Simulation summary

ScTi3Bi2P2 (P3m1), P3m1 order with 24% unlike pairs | HSE | calculated bandgap 0.00 eV
cubic cesium lead tribromide (Pm$\bar{3}$m, No. 221) | LDA | cell volume per atom 38.1 Å³/atom; vs observed: volume 40.45 Å³/atom (diffraction)
AlGaTe$_2$ (Cm, No. 8), +1.5% isotropic strain within the (001) plane | HSE06+D3 | cell volume per atom 32.0 Å³/atom
SrLaAsSe (P2$_1$/m, No. 11) | HSE | cell volume per atom 30.4 Å³/atom
N3Cl (Cmc21) | DD-r2SCANH | calculated bandgap 6.02 eV
ZrPdCuIn (P4/nmm) | GGA-PBEsol (remark: doubtful) | ΔE vs. F$\bar{4}$3m order 2.876 meV per atom
ReMo$_2$Te$_6$ (C2/m, No. 12) | rev-vdW-DF2 | electronic DOS in a window of about ±0.2 eV centered on the Fermi energy 0.600 states/eV per atom
CdGePSb (I2$_1$2$_1$2$_1$, No. 24), fixed CdGePAs cell | HSE | calculated direct band gap 0.929 eV
PtAg3 (P63/mmc), started as P63/mmc | PET-OMAD-S (machine-learned potential) | Debye temperature from elastic constants 180.1 K
GaAsO$_3$ (R3m, No. 160) | MACE-MPA-0 (machine-learned potential) | formation energy from the elements -1.61 eV/atom
Be2Zn3Se3Te2 (Cm) | r²SCAN | CBM effective mass 0.17 m_e
Ru$_2$Ir$_9$Co (P4/mmm, No. 123) | LAK | electronic DOS in a window of about ±0.4 eV centered on the Fermi energy 0.869 states/eV per atom | spin polarisation in the vicinity of the Fermi level -4.33 % | largest atomic spin magnetic moment 2.242 μ_B
CdAsP (C2, No. 5) | HSE | calculated bandgap 1.20 eV
La2NP (P4/nmm), at 2 GPa | GGA-PBEsol | electronic DOS in a window of about ±0.2 eV centered on the Fermi energy 0.172 states/eV per atom
MgPb$_4$S$_3$Se$_2$ (R3m, No. 160) | GGA-PBEsol | CBM effective mass 0.81 m_e
V$_7$Mn (I4/mmm, No. 139) | MACE-MPA-0 (machine-learned potential) | formation energy from the elements -0.10 eV/atom
Hg8SeTe7 (R3m), on the lattice of Cd8SeTe7 | HSE | calculated bandgap 0.00 eV
MgCd$_2$Sc$_6$Al$_3$ (C2/m, No. 12) | MACE-MPA-0 (machine-learned potential) | cell volume per atom 20.9 Å³/atom
Hf4TaN4 (I4/m) | PET-MAD-S 1.6 (machine-learned potential) | lowest optical phonon frequency at Γ (imaginary shown as negative) 111.1 1/cm
WSn3S2Se6 (P2/m) | r2SCAN+rVV10 | formation energy from the elements -0.40 eV/atom
L12 TiRh$_3$ | r²SCAN | cell volume per atom 14.0 Å³/atom; vs observed: volume 13.96 Å³/atom (diffraction)
UFe2P2 (P4/nmm), (001)-plane biaxial strain: +1.5%, cell clamped out of plane | GGA-PBEsol (remark: without LO-TO splitting) | highest-frequency Γ mode without LO–TO splitting 447 1/cm
Na$_2$MoOCl$_5$ (I4mm, No. 107) | r²SCAN | formation energy from the elements -1.61 eV/atom
Ti2PtAl3 (P63/mmc) | GGA-PBEsol | cell volume per atom 15.4 Å³/atom
Pb$_5$ZnS$_3$Te$_3$ (P3m1, No. 156) | r2SCANh | threshold energy for strong absorption (10 per micrometer) 1.986 eV | reflectance at 589 nm 45.74 % | real part of the complex refractive index at 589 nm 5.086 | extinction coefficient at 589 nm 0.674 | real part of the complex refractive index at 193 nm 1.194 | extinction coefficient at 193 nm 1.889
YAg3Sb2 (P-3m1) | GGA-PBEsol | formation energy from the elements -0.35 eV/atom
La$_5$As$_4$Bi (I4/mmm, No. 139), uniaxial [110] strain of -3% | r²SCAN | mean transverse strain ε$_{trans}$ 0.406 %
Hf3Fe2Cu (P4/mmm) | MACE-MPA-0 (machine-learned potential) | formation energy from the elements -0.26 eV/atom
Al3S4 (Fd-3m) | r2SCAN+D4 | electronic DOS in a window of about ±0.4 eV centered on the Fermi energy 0.227 states/eV per atom | ΔE relative to C2/m -40.60 meV per atom
LiNbO3-type ZnGeO3 (R3c), -1.6% biaxial strain in the (11-20) plane | r²SCAN | strain perpendicular to the (11$\bar{2}$0) plane 1.149 %
KNaMnH6 (F-43m) | TASK (remark: doubtful) | directional harmonic mean hole mass ⟨1/m$_h$*⟩⁻¹ 1.970 m_e
La$_2$GaTe (R$\bar{3}$m, No. 166) | SevenNet-l3i5 (machine-learned potential) (remark: doubtful: it relaxed to a cell whose proportions differ from the given one's by over 8%) | formation energy from the elements -1.05 eV/atom